{"formula": "LiNO3", "sg": "R3m", "xc": "PET-MAD-S 1.6+D3(BJ) (machine-learned potential)", "volume [Å³/atom]": 10.7}
{"formula": "WGeSi", "sg": "Cmcm", "xc": "DFT (PBE)", "volume [Å³/atom]": 14.6}
{"formula": "Al2PAs", "sg": "P3m1", "xc": "SevenNet-0 (machine-learned potential)", "volume [Å³/atom]": 22.1}
{"formula": "Ti5C2N3", "sg": "R-3m", "case": "(0001) biaxial strain, ε = +1%", "xc": "MACE-MPA-0 (machine-learned potential)", "volume [Å³/atom]": 10.0}
{"formula": "AgZrS2", "sg": "R3m", "xc": "revPBE", "volume [Å³/atom]": 20.2}
{"formula": "cadmium mercury telluride Cd4HgTe5", "sg": "R3m", "xc": "DFT (PBEsol)", "volume [Å³/atom]": 34.3}
{"formula": "cadmium mercury zinc sulfide CdHgZn3S5", "sg": "R3m", "xc": "DFT-LDA", "volume [Å³/atom]": 20.9}
{"formula": "hafnium molybdenum nitride Hf3MoN4", "sg": "Imm2", "xc": "r2SCAN meta-GGA", "volume [Å³/atom]": 11.1}
{"formula": "lanthanum gadolinium copper oxide LaGdCuO4", "sg": "I4mm", "case": "(001) biaxial strain, ε = -1.5%", "xc": "MACE-MPA-0 (machine-learned potential)", "volume [Å³/atom]": 13.5}
{"formula": "W-V compound WV2", "sg": "Fd-3m", "xc": "PET-OMAD-S (machine-learned potential)", "volume [Å³/atom]": 13.7}
{"formula": "hafnium tin sulfide HfSnS4", "sg": "Cm", "xc": "MACE-MPA-0 (machine-learned potential)", "volume [Å³/atom]": 25.7}
{"formula": "Zn2PBr", "sg": "R-3m", "xc": "r2SCAN meta-GGA", "volume [Å³/atom]": 19.2}
{"formula": "C", "sg": "Fd-3m", "case": "+0.5% biaxial strain in the (111) plane", "observed": "unstrained C (Fd-3m): volume = 5.67 Å³/atom (303 K, diffraction)", "xc": "non-SCC DFTB (tight binding)", "volume [Å³/atom]": 5.7}
{"formula": "RhPd", "sg": "P4/mmm", "case": "-2.4% uniaxial strain along [110]", "xc": "DFT (PBE)", "volume [Å³/atom]": 14.7}
{"formula": "Si7C", "sg": "P-43m", "case": "(001) biaxial strain, ε = -3%", "xc": "DFT (PBEsol)", "volume [Å³/atom]": 16.5}
{"formula": "B8 MgTe", "case": "(10-10) biaxial strain, ε = +2%", "observed": "unstrained MgTe (P63mc): volume = 32.42 Å³/atom (diffraction)", "xc": "DFT (PBEsol)", "volume [Å³/atom]": 26.4}